Calculated properties

When chalcopyrite CuBSe2 in I-42d (-3% biaxial strain in the (001) plane) is calculated with SOGGA11, the volume is 16.4 A^3/atom.
When Fe3Sn in P63/mmc is calculated with SevenNet-l3i5 (machine-learned potential), the volume is 13.9 A^3/atom. In experiments on it, the volume is 13.98 Å³/atom (diffraction).
When In2ScB2N5 in R3m is calculated with PBEsol, the volume is 11.3 A^3/atom.
We ran r²SCAN on Sr2Zr3O8 in C2/m (external pressure of 12 GPa) and found that its volume is 14.1 A^3/atom.
When Co3Ni3Ge2Si4 in Pm (external pressure of 8 GPa) is calculated with BEEF-vdW, the volume is 11.6 A^3/atom.
We ran HSE06 on CoCuAg in I4mm (at 8 GPa) and found that its volume is 13.4 A^3/atom.
We ran r2SCAN+D3(BJ)-ATM on C16H11ClO in P1 (under biaxial strain of +1% in the (001) plane) and found that its volume is 10.2 A^3/atom. As measured, unstrained C16H11ClO (P1) has a volume of 10.22 Å³/atom (100 K, diffraction).
When Sr4AuCu3 in Pmm2 is calculated with PET-OMat-S (machine-learned potential), the volume is 28.8 A^3/atom.
When Zr6CN4O in C2 (-3% biaxial strain in the (001) plane) is calculated with HSE06, the volume is 11.6 A^3/atom.
When ordered W0.5Mo0.5Ni in P4/mmm is calculated with LDA, the volume is 12.5 A^3/atom.
When Zn2SiSe4 in Fd-3m is calculated with PBEsol, the volume is 20.8 A^3/atom.
We ran MACE-MPA-0 (machine-learned potential) on La2PdHgSb2O2 in P-4m2 and found that its volume is 21.8 A^3/atom.
We ran PBEsol on Ti2Al3Pt3 in R-3m and found that its volume is 15.0 A^3/atom.
We ran HSE06 on YPd2Al3 in P6/mmm and found that its volume is 17.5 A^3/atom.
When In6NSb2PAs2 in Cm (under biaxial strain of +1.2% in the (001) plane) is calculated with HSE06, the volume is 27.7 A^3/atom.
We ran SevenNet-l3i5 (machine-learned potential) on In2GaAlN4 in Imm2 (-1% biaxial strain in the (001) plane) and found that its volume is 13.5 A^3/atom.